{"formula": "sodium silver phosphide Na2AgP", "sg": "Cmcm", "case": "Pb replacing Na, 1 out of 16", "xc": "r2SCAN meta-GGA", "cell length a [Å]": 8.654, "cell length b [Å]": 7.178, "c lattice constant [Å]": 5.568, "average nearest-neighbor distance at the 15-coordinate dopant site [Å]": 3.347, "volume change per atom [%]": 0.764}
{"formula": "strontium ruthenium silicide SrRuSi3", "sg": "I4mm", "xc": "r2SCAN meta-GGA", "cell length a [Å]": 4.231, "c lattice constant [Å]": 10.14, "ρ_calc [g/cm³]": 4.994, "average distance from each atom to its closest neighbor [Å]": 2.542, "min. internuclear distance [Å]": 2.382}
{"formula": "ilmenite-type magnesium metagermanate", "sg": "R-3", "case": "Au replacing Mg, 1 out of 8", "xc": "r2SCAN meta-GGA", "cell length a [Å]": 4.975, "c lattice constant [Å]": 13.94, "average nearest-neighbor distance at the 6-coordinate dopant site [Å]": 2.275, "volume change per atom [%]": 2.680}
{"formula": "palladium germanide Pd2Ge", "sg": "I4/mmm", "case": "Zn replacing Ge, 1 out of 8", "xc": "r2SCAN meta-GGA", "cell length a [Å]": 4.110, "c lattice constant [Å]": 5.807, "average nearest-neighbor distance at the 8-coordinate dopant site [Å]": 2.545, "volume change per atom [%]": -0.537}
{"formula": "silver indium disulfide", "sg": "Pmn21", "xc": "r2SCAN meta-GGA", "cell length a [Å]": 4.139, "cell length b [Å]": 8.315, "c lattice constant [Å]": 5.802, "ρ_calc [g/cm³]": 4.771, "average distance from each atom to its closest neighbor [Å]": 2.450, "min. internuclear distance [Å]": 2.377, "observed": "AgInS2 (chalcopyrite, I-42d): density 4.97 g/cm³"}
{"formula": "Zn6SeTe5", "sg": "Pm", "xc": "r2SCAN meta-GGA", "cell length a [Å]": 7.395, "cell length b [Å]": 4.276, "c lattice constant [Å]": 10.46}
{"formula": "iron cobalt silicide FeCoSi", "sg": "P-62m", "case": "Ru replacing Co, 1 out of 9", "xc": "r2SCAN meta-GGA", "cell length a [Å]": 6.000, "c lattice constant [Å]": 3.355, "average nearest-neighbor distance at the 4-coordinate dopant site [Å]": 2.363, "volume change per atom [%]": 1.874}
{"formula": "cadmium zinc sulfide Cd3Zn2S5", "case": "(100) surface slab, ≈8-Å-thick layer, film plane {110} in the underlying cubic frame", "xc": "GGA-PBEsol", "cell length a [Å]": 5.675, "cell length b [Å]": 19.88, "average distance from each atom to its closest neighbor [Å]": 2.340, "separation of the outermost nuclei along the surface normal [Å]": 6.339}
{"formula": "silicon(IV) oxide", "sg": "P212121", "case": "Fe replacing Si (site 2 of 2), 1 out of 8", "xc": "GGA-PBEsol", "cell length a [Å]": 7.154, "cell length b [Å]": 6.924, "c lattice constant [Å]": 7.236, "average nearest-neighbor distance at the 4-coordinate dopant site [Å]": 1.762, "volume change per atom [%]": 0.917}
{"formula": "nickel selenide Ni2Se3", "sg": "R-3c", "xc": "GGA-PBEsol", "cell length a [Å]": 6.103, "c lattice constant [Å]": 15.54, "ρ_calc [g/cm³]": 7.040, "average distance from each atom to its closest neighbor [Å]": 2.369, "min. internuclear distance [Å]": 2.369}
{"formula": "Li2SrAsH", "sg": "Cmcm", "xc": "GGA-PBEsol", "cell length a [Å]": 4.208, "cell length b [Å]": 11.05, "c lattice constant [Å]": 7.215, "ρ_calc [g/cm³]": 3.514, "average distance from each atom to its closest neighbor [Å]": 2.216, "mean As–neighbor distance (6 nearest neighbors) [Å]": 2.577}
{"formula": "intermetallic Cr2FePt9", "sg": "P4/mmm", "xc": "r2SCAN meta-GGA", "cell length a [Å]": 3.894, "c lattice constant [Å]": 11.68}
{"formula": "Cd3Zn2Se2Te3", "sg": "Imm2", "xc": "HSE06 hybrid DFT", "cell length a [Å]": 4.388, "cell length b [Å]": 4.406, "c lattice constant [Å]": 31.12, "ρ_calc [g/cm³]": 5.567, "average distance from each atom to its closest neighbor [Å]": 2.671, "min. internuclear distance [Å]": 2.531}
{"formula": "silver thallium chromium chloride AgTl2CrCl6", "sg": "C2/m", "case": "In replacing Tl, 1 out of 8", "xc": "r2SCAN meta-GGA", "cell length a [Å]": 12.18, "cell length b [Å]": 7.026, "c lattice constant [Å]": 7.215, "average nearest-neighbor distance at the 5-coordinate dopant site [Å]": 3.282, "volume change per atom [%]": -0.177}
{"formula": "CoNi3Cu2Al6", "sg": "P4mm", "xc": "r2SCAN meta-GGA", "cell length a [Å]": 2.891, "c lattice constant [Å]": 17.32}
{"formula": "intermetallic TaMo3", "sg": "P4/nmm", "xc": "r2SCAN meta-GGA", "cell length a [Å]": 3.178, "c lattice constant [Å]": 12.80, "ρ_calc [g/cm³]": 12.04, "average distance from each atom to its closest neighbor [Å]": 2.736, "min. internuclear distance [Å]": 2.717}
{"formula": "La4MnOSe6", "sg": "P63mc", "case": "Hf replacing La (site 1 of 2), 1 out of 8", "xc": "r2SCAN meta-GGA", "cell length a [Å]": 9.865, "c lattice constant [Å]": 6.888, "mean shortest interatomic distance from the doping site [Å]": 1.976, "volume change per atom [%]": -2.002}
{"formula": "A15 Nb3Ir", "case": "Lu replacing Ir, Lu doping level: 25%", "xc": "r2SCAN meta-GGA", "cell length a [Å]": 5.207, "average nearest-neighbor distance at the 12-coordinate dopant site [Å]": 2.983, "volume change per atom [%]": 3.418}
{"formula": "Ga4PAs3", "sg": "P-4m2", "case": "Si replacing P, 1 out of 4", "xc": "r2SCAN meta-GGA", "cell length a [Å]": 3.965, "c lattice constant [Å]": 11.30, "average nearest-neighbor distance at the 4-coordinate dopant site [Å]": 2.390, "volume change per atom [%]": 0.515}
{"formula": "intermetallic Pt7Sn", "sg": "Fm-3m", "case": "Ni replacing Pt (next to 12 Pt), 1 out of 28", "xc": "r2SCAN meta-GGA", "cell length a [Å]": 7.948, "average nearest-neighbor distance at the 12-coordinate dopant site [Å]": 2.770, "volume change per atom [%]": -0.697}
{"formula": "In3GaSb4", "sg": "P-4m2", "xc": "r2SCAN meta-GGA", "cell length a [Å]": 4.569, "c lattice constant [Å]": 12.89}
{"formula": "delafossite YCuO2", "sg": "R-3m", "case": "Nb replacing Cu, Nb doping level: 14.3%", "xc": "r2SCAN meta-GGA", "cell length a [Å]": 3.516, "c lattice constant [Å]": 17.10}
{"formula": "Sc2GeTe4", "sg": "I-4m2", "xc": "r2SCAN meta-GGA", "cell length a [Å]": 5.911, "c lattice constant [Å]": 11.71, "ρ_calc [g/cm³]": 5.462, "average distance from each atom to its closest neighbor [Å]": 2.909, "min. internuclear distance [Å]": 2.887}
{"formula": "orthorhombic strontium hafnium oxide", "sg": "Pnma", "case": "Mn replacing Hf, 1 out of 8", "xc": "r2SCAN meta-GGA", "cell length a [Å]": 5.736, "cell length b [Å]": 8.108, "c lattice constant [Å]": 5.734, "average nearest-neighbor distance at the 6-coordinate dopant site [Å]": 1.949, "volume change per atom [%]": -2.335}
{"formula": "intermetallic Rh7Pt5", "sg": "C2/m", "case": "Au replacing Pt (next to 3 Pt and 9 Rh), Au doping level: 20%", "xc": "r2SCAN meta-GGA", "cell length a [Å]": 11.65, "cell length b [Å]": 3.856, "c lattice constant [Å]": 8.692, "average nearest-neighbor distance at the 12-coordinate dopant site [Å]": 2.769, "volume change per atom [%]": 1.253}
{"formula": "intermetallic BaMgGa", "sg": "P4/nmm", "case": "Cd replacing Ga, 1 out of 8", "xc": "r2SCAN meta-GGA", "cell length a [Å]": 4.789, "c lattice constant [Å]": 8.111, "average nearest-neighbor distance at the 4-coordinate dopant site [Å]": 2.992, "volume change per atom [%]": 1.535}
{"formula": "intermetallic Ti3WAl2", "sg": "P4/mmm", "xc": "r2SCAN meta-GGA", "cell length a [Å]": 3.235, "c lattice constant [Å]": 9.230}
{"formula": "MAX-phase Ti2GaC", "case": "Ir replacing Ga, 1 out of 8", "xc": "r2SCAN meta-GGA", "cell length a [Å]": 3.059, "c lattice constant [Å]": 13.30, "average nearest-neighbor distance at the 12-coordinate dopant site [Å]": 2.905, "volume change per atom [%]": -1.023}
{"formula": "TiN3Cl3", "sg": "P-1", "xc": "r2SCAN+D3(BJ)", "cell length a [Å]": 5.790, "cell length b [Å]": 6.616, "c lattice constant [Å]": 7.506}
{"formula": "zirconium triselenide", "sg": "P21/m", "xc": "r2SCAN+rVV10", "cell length a [Å]": 5.439, "cell length b [Å]": 3.763, "c lattice constant [Å]": 9.495, "observed": "a = 5.415, b = 3.753 Å (monoclinic quasi-1D ZrSe3, 300 K, powder XRD, on the paper's own axes)"}
{"formula": "BaSiP2O8", "sg": "C2/m", "case": "Mo replacing Si, 1 out of 4", "xc": "r2SCAN meta-GGA", "cell length a [Å]": 7.999, "cell length b [Å]": 5.051, "c lattice constant [Å]": 7.715, "average nearest-neighbor distance at the 6-coordinate dopant site [Å]": 1.997, "volume change per atom [%]": 3.525}
{"formula": "intermetallic Ta4WMo", "case": "(110) surface slab, roughly 9 angstroms thick", "xc": "GGA-PBEsol", "cell length a [Å]": 4.547, "cell length b [Å]": 9.774, "average distance from each atom to its closest neighbor [Å]": 2.685, "separation of the outermost nuclei along the surface normal [Å]": 6.676}